Computed values

LDA gives I substituting for S in PdPt3S4 (P42/m) (1 in 16) (remark: doubtful: it includes the strain energy of another functional's geometry) a substitution energy E_sub of 2.09 eV. HSE06 predicts that Ag₃RuSc₄ (P4/mmm) has a DOS near EF (about ±0.2 eV) of 0.587 states/eV per atom. GW (G₀W₀@r²SCAN) predicts that Li-site Hg in lithium hexafluoroantimonate (LiSbF₆) (R3̄) (1 in 4) has a theoretical width of the largest electronic gap close to EF of 4.093 eV and a theoretical gap between the highest occupied and lowest unoccupied levels of 2.731 eV. r²SCAN predicts that Ge substituting for As in BaTiAs2O8 (P-3) (1 in 6) has a total magnetization of the cell of 1 μ_B and a max. atomic spin moment ms of 0.469 μ_B. PBEsol predicts that In-site Fe (site 5 of 6) in As₃In₈P₅ (Cm) (1 in 16) has a substitution energy E_sub of 1.64 eV. DD-PBE0 predicts that a neutral S-site vacancy in GaIrS (Pmn2₁) (24-atom cell) has a theoretical width of the largest electronic gap close to EF of 0.444 eV and a theoretical gap between the highest occupied and lowest unoccupied levels of 0.444 eV. optB88-vdW predicts that S₅Sn₂Te₃W₂ (P1) (remark: doubtful: the cells may differ in a second way, such as a distortion that only some of them made, so their differences needn't come from the stated change) has a volume of 25.8 A^3/atom. r²SCAN gives MoNb₂Ru (P4/mmm) a DOS near EF (about ±0.4 eV) of 0.487 states/eV per atom. r²SCAN gives Ni-site Au (site 6 of 6) in AlCu₇Ni₆ (Amm2) (16.7% Au) a DOS near EF (about ±0.4 eV) of 0.730 states/eV per atom, a spin polarization ratio near the Fermi energy of -44.00 % and a max. atomic spin moment ms of 0.602 μ_B. r²SCAN predicts that γ-germanium nitride (Fd3̄m) has a lattice parameter a of 8.224 Å. Measurements on it find a = 8.213 Å (powder, X-ray diffraction). r²SCAN gives Fe substituting for In in corundum-type In2O3 (R-3c) (1 in 16) a total magnetization of the cell of 5 μ_B and a max. atomic spin moment ms of 4.040 μ_B. r²SCAN+SOC predicts that the (11-20) surface of CdSnAsSb (R3m) (6.7 Å film) has a DOS near EF (about ±0.2 eV) of 0.253 states/eV per atom.